First-principles data

crystal & space group & case & experiment & method & remark & result \\
\hline
Ge$_3$Si$_{11}$ & Imm2, orthorhombic & at a pressure of 3 GPa & - & GFN1-xTB (tight binding) & doubtful & CBM effective mass 0.45 m₀ \\
TiVO4 & Imm2 & - & - & r2SCAN & doubtful: it includes the strain energy of another functional's geometry & formation energy from the elements -2.94 eV per atom \\
corundum-type rhodium sesquioxide & - & - & - & PBE & - & atomic volume 10.9 Å3/atom \\
aluminium phosphide (AlP) & R$\bar{3}$m, rhombohedral & cell parameters taken from GaP & unstrained AlP (F-43m): bulk modulus = 95 GPa & PBEsol & - & B$_0$ 89 GPa \\
manganese phosphorus trisulfide (MnPS$_3$) & C2/m, monoclinic & ε$_{biax}$ = +1% in the (001) plane & - & vdW-DF & - & net spin moment 0.00 μB per atom \\
PtWSi & Pnma, orthorhombic & - & - & PET-OMat-S (machine-learned potential) & - & formation energy from the elements -0.28 eV per atom \\
alpha-germanium(IV) nitride & - & ε$_{biax}$ = +1.5% in the (11$\bar{2}$0) plane & unstrained Ge3N4 (P31c): a = 8.202, c = 5.941 Å (powder); unstrained Ge3N4 (α, P31c): density = 5.25 g/cm³ & PBEsol & - & a-axis lattice constant 8.301 Å; c 6.040 Å; theoretical density 5.115 g cm⁻³; avg. NN distance r$_{NN}$ 1.845 Å; minimum first-shell distance around N 1.840 Å; maximum distance from N to its first-shell neighbors 1.867 Å \\
Sc$_3$BBi & Pm$\bar{3}$m, cubic & - & - & PET-OMat-S (machine-learned potential) & without LO-TO splitting & highest Γ-point phonon frequency 491 1/cm \\
In$_2$PO$_5$ & P$\bar{1}$, triclinic & ε$_{biax}$ = -1.5% in the (001) plane & - & HSE06@PBE & - & calculated minimum direct band gap 3.902 eV \\
InGaP2 & P3m1 & - & InGaP2 (alloy, F-43m): highest zone-centre phonon = 372 cm⁻¹ (infrared transmission) & LDA & without LO-TO splitting & highest Γ-point phonon frequency 365 1/cm \\
YInO$_3$ & P3m1, trigonal & - & - & revPBE & - & CBM effective mass 0.30 m₀ \\
PtFeGe$_2$ & P2$_1$, monoclinic & ε$_{biax}$ = -1.2% in the (001) plane & - & PBE & - & largest on-site spin moment 1.708 μB; strain-induced change in total energy 1.870 meV atom⁻¹; average in-plane stress (σ$_{xx}$ + σ$_{yy}$)/2 (tensile > 0) -1.667 GPa \\